Computed values

We ran r²SCAN on the F_O defect in tetragonal HfO2 (substituted fraction x = 1/16) and found that its lattice constant a is 3.577 Å, its lattice constant c is 5.145 Å, its mean distance from the doped site to its 2 nearest neighbours is 2.123 Å and its change in volume per atom is 0.346 %.
When monoclinic HfSe8Ti2Zr [P2/m, monoclinic] is calculated with PBE+D3(BJ), the lattice constant a is 5.933 Å, the lattice constant b is 3.609 Å, the lattice constant c is 12.51 Å, the density is 6.184 g/cm³, the mean distance to the nearest neighbour is 2.584 Å and the β of the conventional cell is 90.10 °.
When hexagonal BiCu2Ga [P-6m2, hexagonal] is calculated with GGA-PBEsol, the lattice constant a is 4.072 Å, the lattice constant c is 5.014 Å, the density is 9.360 g/cm³, the mean distance to the nearest neighbour is 2.519 Å and the shortest distance between two atoms is 2.372 Å.
When the Hf_Zr defect in tetragonal CoSi2TiZr [I-4m2, tetragonal] (substituted fraction x = 1/5) is calculated with GGA-PBEsol, the lattice constant a is 3.756 Å, the lattice constant c is 10.58 Å, the mean distance from the doped site to its 16 nearest neighbours is 3.065 Å and the change in volume per atom is -0.233 %.
We ran r²SCAN on a (110) thin film of AlAs (~14 Å thick) and found that its lattice constant a is 4.019 Å, its lattice constant b is 5.683 Å, its mean distance to the nearest neighbour is 2.443 Å and its height between the outermost atoms is 12.48 Å.
When Al substituting for Ge in Ti2GeSi3 [C2221] (1 in 4) is calculated with GGA-PBEsol, the lattice constant a is 8.269 Å, the lattice constant b is 8.582 Å, the lattice constant c is 4.819 Å, the mean distance from the doped site to its 14 nearest neighbours is 2.839 Å and the change in volume per atom is 0.314 %.
We ran r²SCAN on orthorhombic AsGa4P3 [Amm2, orthorhombic] and found that its lattice constant a is 3.894 Å, its lattice constant b is 7.784 Å and its lattice constant c is 11.00 Å.
We ran GGA-PBE on the S_P defect in cubic Cu3P4Zn3 [P-43m, cubic] (6.25% S doping) and found that its lattice constant a is 5.530 Å, its mean distance from the doped site to its 6 nearest neighbours is 2.479 Å and its change in volume per atom is 0.336 %.
We ran GGA-PBE on Au3In2Bi [C2/m] and found that its lattice constant a is 9.018 Å, its lattice constant b is 5.388 Å, its lattice constant c is 5.917 Å, its density is 12.06 g/cm³, its mean distance to the nearest neighbour is 2.943 Å and its β of the conventional cell is 99.51 °.
When BAl2P2As [Imm2] is calculated with r²SCAN, the lattice constant a is 3.680 Å, the lattice constant b is 11.07 Å, the lattice constant c is 5.318 Å, the density is 3.090 g/cm³, the mean distance to the nearest neighbour is 2.137 Å and the shortest distance between two atoms is 1.982 Å.
We ran GGA-PBEsol on the Cu_Mn defect in orthorhombic FeMnNi2 [Pmmm, orthorhombic] (substituted fraction x = 1/8) and found that its lattice constant a is 2.482 Å, its lattice constant b is 3.520 Å, its lattice constant c is 4.957 Å, its mean distance from the doped site to its 12 nearest neighbours is 2.497 Å and its change in volume per atom is -0.004 %.
When the Br_S defect in monoclinic PtSSe [C2/m, monoclinic] (substituted fraction x = 1/12) is calculated with PBE+D3(BJ), the lattice constant a is 11.61 Å, the lattice constant b is 3.682 Å, the lattice constant c is 6.361 Å, the mean distance from the doped site to its 3 nearest neighbours is 2.629 Å and the change in volume per atom is 1.312 %.
We ran r²SCAN on orthorhombic Ge2MoSi4W2 [Fmm2, orthorhombic] and found that its lattice constant a is 4.596 Å, its lattice constant b is 7.932 Å and its lattice constant c is 13.78 Å.
When Hg substituting for In (next to 9 Al, 4 Cu and 2 In) in CuInAl [Amm2] (25% Hg) is calculated with GGA-PBE, the lattice constant a is 9.080 Å, the lattice constant b is 5.158 Å, the lattice constant c is 9.007 Å, the mean distance from the doped site to its 15 nearest neighbours is 3.087 Å and the change in volume per atom is -0.017 %.
We ran r²SCAN on the In_Ag defect (next to 9 Ag and 3 Al) in rhombohedral Ag4Al [R-3m, rhombohedral] (25% In doping) and found that its lattice constant a is 3.041 Å, its lattice constant c is 34.53 Å, its mean distance from the doped site to its 12 nearest neighbours is 3.021 Å and its change in volume per atom is 8.967 %.
When sodalite-type Al6Ca4O13 is calculated with GGA-PBE, the lattice constant a is 8.874 Å. Measurements on it find a = 8.86 Å (X-ray diffraction).
We ran GGA-PBEsol on orthorhombic O4TiV [Cmmm, orthorhombic] and found that its lattice constant a is 6.440 Å, its lattice constant b is 6.501 Å, its lattice constant c is 2.875 Å, its density is 4.492 g/cm³, its mean distance to the nearest neighbour is 1.919 Å and its shortest distance between two atoms is 1.909 Å.
We ran GGA-PBEsol on the C_N defect in tetragonal Al2GaInN4 [P-42m, tetragonal] (substituted fraction x = 1/16) and found that its lattice constant a is 4.572 Å, its lattice constant c is 4.565 Å, its mean distance from the doped site to its 4 nearest neighbours is 2.027 Å and its change in volume per atom is 0.864 %.
When trigonal C2NbSi [P3m1, trigonal] is calculated with r²SCAN, the lattice constant a is 3.222 Å and the lattice constant c is 10.93 Å.
When Sn substituting for Sc in Y2ScInN4 [R-3m] (1 in 4) is calculated with GGA-PBEsol, the lattice constant a is 3.357 Å, the lattice constant c is 32.18 Å, the mean distance from the doped site to its 6 nearest neighbours is 2.321 Å and the change in volume per atom is 0.176 %.
We ran GGA-PBEsol on Ni substituting for Cu in PtCuAl3 [P3m1] (1 in 6) and found that its lattice constant a is 4.184 Å, its lattice constant c is 5.027 Å, its mean distance from the doped site to its 11 nearest neighbours is 2.616 Å and its change in volume per atom is -0.707 %.
We ran GGA-PBEsol on the Pb_Al defect in rhombohedral AlO3Sc [R3c, rhombohedral] (12.5% Pb doping) and found that its lattice constant a is 5.149 Å, its lattice constant c is 13.55 Å, its mean distance from the doped site to its 6 nearest neighbours is 2.262 Å and its change in volume per atom is 5.743 %.
When trigonal AgBr2K [P-3m1, trigonal] is calculated with r²SCAN, the lattice constant a is 4.292 Å, the lattice constant c is 7.354 Å, the density is 4.342 g/cm³, the mean distance to the nearest neighbour is 3.013 Å and the shortest distance between two atoms is 2.932 Å.
We ran PBE+D3(BJ) on orthorhombic MoNbSe4 [Pmmn, orthorhombic] and found that its lattice constant a is 3.353 Å, its lattice constant b is 12.51 Å, its lattice constant c is 5.810 Å, its density is 6.880 g/cm³, its mean distance to the nearest neighbour is 2.547 Å and its mean spacing of the layers is 6.253 Å.